Simulation summary

When YBO2Se (space group Cmc21) is calculated with DFT (r2SCAN) (remark: doubtful), the directionally averaged hole effective mass (harmonic mean) is 0.738 m₀. We ran OFR2 on B19 IrMo and found that its V/N is 14.6 A^3/atom. In the lab, it shows a volume of 14.64 Å³/atom (diffraction). When Bi2Ca5O2 (space group P4/mmm) is calculated with DFT-PBEsol, the electron band mass is 0.16 m₀. We ran HSEsol on ordered Mg0.75Hg0.25Se (space group Pmm2) (remark: doubtful) and found that its directionally averaged hole effective mass (harmonic mean) is 0.677 m₀. When ordered In1.5Al0.5O3 (space group Cmc21) is calculated with MS0 (remark: doubtful), the directionally averaged hole effective mass (harmonic mean) is 1.803 m₀. When FeGe2F6 (space group P-1) (-3% biaxial strain in the (001) plane) is calculated with rev-vdW-DF2 (remark: doubtful: the gap is so narrow that the bands may be crossed or inverted), the calculated electronic band gap is 0.12 eV. We ran r²SCAN+rVV10 on Al4As3Sb (space group I-42m) and found that its E_onset (α = 10 μm⁻¹) is 2.853 eV, its reflectivity at 589 nm is 29.98 %, its index of refraction n for 589 nm light is 3.420, its extinction coefficient at 589 nm is 0.034, its index of refraction n for 193 nm light is 1.226 and its extinction coefficient at 193 nm is 2.657. When ordered In0.75Al0.25P0.5Sb0.5 (space group Cm) is calculated with DFT (r2SCAN), the directionally averaged hole effective mass (harmonic mean) is 0.125 m₀. When Sr3Sb2P (space group P-62m) (+3.6% shear deformation between [1-100] and [11-20]) is calculated with SCAN (remark: doubtful: the gap is so narrow that the bands may be crossed or inverted), the calculated electronic band gap is 0.09 eV. We ran BLYP on Co7Cu5 (space group P3m1) and found that its magnetization M is 0.88 μB per atom. When In3Se4 (space group R-3m) (at 4 gigapascals) is calculated with HSE06+D3(BJ), the V/N is 22.5 A^3/atom. We ran hybrid DFT (HSE06) on AlRhIrMg (space group F-43m) (+1% isotropic strain within the (001) plane) and found that its calculated electronic band gap is 0.00 eV. When LaNi4Co (space group Cmmm) is calculated with MACE-MPA-0 (machine-learned potential), the V/N is 14.4 A^3/atom. We ran RPA@PBEsol on Fe3Mo (space group Pm-3m) (remark: doubtful: it includes the strain energy of another functional's geometry) and found that its ΔEf is 0.19 eV/atom. We ran DFT (LDA) on a free-standing 2D crystal of ordered PbS0.5Se0.5 (remark: doubtful) and found that its EA is 3.26 eV. We ran hybrid DFT (HSE06) on Sn6CuTeSe (space group P-6) and found that its electronic density of states near the Fermi level (within about 0.2 eV) is 0.424 states/eV per atom. We ran DFT-PBEsol on BeHg2Te3 (space group Cmc21) and found that its electron band mass is 0.05 m₀. We ran r²SCAN+D3(BJ) on C18H12Cl4 (space group P-1) and found that its electron band mass is 0.58 m₀. We ran SCAN+rVV10 on Sc2CI2 (space group R-3m) (started as R-3m) and found that its calculated electronic band gap is 0.30 eV. When Co4TiGe3 (space group I4/mmm) (+2.4% biaxial strain in (001), no Poisson relaxation) is calculated with DFT-PBEsol, the magnetization M is 0.39 μB per atom. We ran DFT-PBEsol on SrCaTi4O10 (space group P1) (-2% biaxial strain in the (100) plane) (remark: doubtful) and found that its directionally averaged hole effective mass (harmonic mean) is 2.995 m₀. When InCuLi2 (space group F-43m) (constrained to the Li2AgIn lattice) is calculated with WC, the calculated electronic band gap is 0.00 eV. When ilmenite-type zinc tin trioxide (ε = +1% along [0001], all other strain components zero) is calculated with DFT (LDA), the electron band mass is 0.18 m₀. When Cu3LiNaKP2 (space group R3m) is calculated with vdW-DF-cx, the directionally averaged hole effective mass (harmonic mean) is 0.191 m₀.